First-principles data

compound & space group & functional & volume [Å^3/atom] & observed \\
\hline
CsVO$_3$ & Pbcm, No. 57 & r²SCAN & 19.4 & volume = 19.11 Å³/atom (diffraction) \\